At the r2SCANh level, marcasite-type RuSb₂ shows a calculated Eg of 0.56 eV. When it is measured, the band gap is 0.29 eV (orthorhombic marcasite-type, single crystal, electrical resistivity).
At the revPBE level, alpha-WB [I41/amd] shows an enthalpy of formation of -0.36 eV/atom. Experimentally, WB (I41/amd) has a formation enthalpy of -71.1 kJ/mol (tetragonal, 298 K).
At the revPBE level, Tl2Hg3Te4 [C2/c] (remark: it relaxed far from the starting structure) shows a unit cell dimension a of 14.206 Å, a cell length b of 7.373 Å, a c-axis length of 19.604 Å and a crystallographic angle β of 113.25 degrees.
At the G₀W₀@r2SCAN level, CsLaP4O12 [P21] (on the r2SCAN structure) shows a calculated direct band gap of 9.17 eV.